MoSbBi (space group I4/mmm, #139), +1.5% biaxial strain in the (001) plane by r²SCAN+D3(BJ) → mean atomic volume 25 Å³/atom
BaSrB2Se5 (space group P1) by MACE-MPA-0 (machine-learned potential) → mean atomic volume 31 Å³/atom
cooperite (platinous sulfide), -1% uniaxial strain along [100] by PBEsol → mean atomic volume 18 Å³/atom; vs measured: unstrained PtS (P42/mmc): volume = 18.36 Å³/atom (diffraction)
PtSSe (space group P3m1, #156), at 4 GPa by rVV10 → mean atomic volume 19 Å³/atom
BAl$_{3}$PSb$_{3}$ (space group R3m, #160) by PBEsol → mean atomic volume 25 Å³/atom
Ca$_{3}$ZnO (space group Pm$\bar{3}$m, #221) by r2SCAN → mean atomic volume 22 Å³/atom
Ga4TeSeS2 (space group Cm) by HSE06+D3(BJ) → mean atomic volume 24 Å³/atom
CoIrGe2 (space group Pmn21) by PET-OMat-S (machine-learned potential) → mean atomic volume 15 Å³/atom
LaTeCl (space group P4/nmm, #129) by r2SCAN → mean atomic volume 29 Å³/atom
CdSn$_{3}$Se$_{4}$ (space group Pm$\bar{3}$m, #221) by MS-PBEl → mean atomic volume 26 Å³/atom
β-molybdenum monoboride by r²SCAN+SOC → mean atomic volume 10 Å³/atom; vs measured: MoB (I41/amd): volume = 10.23 Å³/atom (diffraction)
Ba2Co2RhAuB4 (space group C222) by PET-OMat-S (machine-learned potential) → mean atomic volume 17 Å³/atom